Simulation summary

trigonal V2Cs3Br9 (P-3m1)
functional: r²SCAN+U+rVV10
E_f: -1.52 eV atom⁻¹

CoFe2SiN4 (Pmn21)
functional: r²SCAN
E_f: -0.39 eV atom⁻¹

rhombohedral VNaTeO6 (R3)
functional: r²SCAN
E_f: -1.68 eV atom⁻¹

tetragonal ordered CsInI0.5Br2.5 (I4)
functional: r²SCAN+rVV10
E_f: -1.36 eV atom⁻¹

tetragonal AgTl2LiTe2 (P-4m2)
functional: r²SCAN+rVV10
E_f: -0.48 eV atom⁻¹

cubic CdSe (Fm-3m)
functional: r²SCAN
E_f: -0.66 eV atom⁻¹
experiment: CdSe (α, P63mc): formation enthalpy = -143.1 kJ/mol, or -0.74157 eV/atom (298 K)

Cr4Re2B3 (I4/mcm)
functional: r²SCAN
E_f: -0.26 eV atom⁻¹

triclinic Co6O17P4 (P-1)
functional: r²SCAN+U
E_f: -1.91 eV atom⁻¹

TmPdPtSn (F-43m)
functional: GGA-PBE
E_f: -0.92 eV atom⁻¹

ZrCl3 (P63/mcm)
functional: r²SCAN+rVV10
E_f: -2.11 eV atom⁻¹
experiment: ZrCl3 (phase not stated): formation enthalpy = -179 kcal/mol (single crystal, 298.15 K)

triclinic AlCsGe2S6 (P1)
functional: GGA-PBE
E_f: -0.77 eV atom⁻¹

hexagonal Fe3Mo2Si (P63/mmc)
functional: r²SCAN
E_f: -0.18 eV atom⁻¹

GeNbO4 (I41/a)
functional: r²SCAN+rVV10
E_f: -2.32 eV atom⁻¹

hexagonal Be4Ti9B8Te3 (P-62m)
functional: r²SCAN
E_f: -0.71 eV atom⁻¹

triclinic CrNaF3 (P-1)
functional: GGA-PBE
E_f: -2.43 eV atom⁻¹

orthorhombic SnCu2Tl2Se4 (Ibam)
functional: r²SCAN+rVV10
E_f: -0.36 eV atom⁻¹

monoclinic Hg3Pb7S10 (C2/m)
functional: r²SCAN+rVV10
E_f: -0.53 eV atom⁻¹

orthorhombic BiY2O3Br3 (Pmmn)
functional: r²SCAN+rVV10
E_f: -2.62 eV atom⁻¹

orthorhombic NiW3B3H (Cmcm)
functional: r²SCAN
E_f: -0.19 eV atom⁻¹

tetragonal Cr2CsOS2 (P4/mmm)
functional: r²SCAN
E_f: -1.48 eV atom⁻¹

orthorhombic MnRa2O4 (Fmm2)
functional: r²SCAN+rVV10
E_f: -2.59 eV atom⁻¹

cubic Ni4ErCa (F-43m)
functional: GGA-PBE
E_f: -0.33 eV atom⁻¹

rhombohedral W3Sr2Li2O12 (R32)
functional: HSE
E_f: -2.41 eV atom⁻¹

Be2(SO4)F2 (Fdd2)
functional: r²SCAN
E_f: -2.48 eV atom⁻¹

V2ReMn (Fm-3m)
functional: r²SCAN
E_f: -0.31 eV atom⁻¹

trigonal YbBaP2O6 (P312)
functional: r²SCAN+rVV10
E_f: -2.90 eV atom⁻¹

orthorhombic CrLaO3 (Pnma)
functional: HSE
E_f: -3.05 eV atom⁻¹
experiment: formation enthalpy = -1536 kJ/mol, or -3.184 eV/atom (298.15 K, from solid-state cell emf measured at 875-1175 K)

orthorhombic MgTlBr3 (Pnma)
functional: HSEsol
E_f: -1.33 eV atom⁻¹

monoclinic Sc2Cl3 (C2/m)
functional: r²SCAN+rVV10
E_f: -2.08 eV atom⁻¹

tetragonal ordered LiLaSb1.5As0.5 (P4mm)
functional: r²SCAN+rVV10
E_f: -1.11 eV atom⁻¹

monoclinic SbS2ClF6 (Cm)
functional: rev-vdW-DF2
E_f: -1.51 eV atom⁻¹

rhombohedral MnCaNa2Cl6 (R-3)
functional: r²SCAN+U
E_f: -2.13 eV atom⁻¹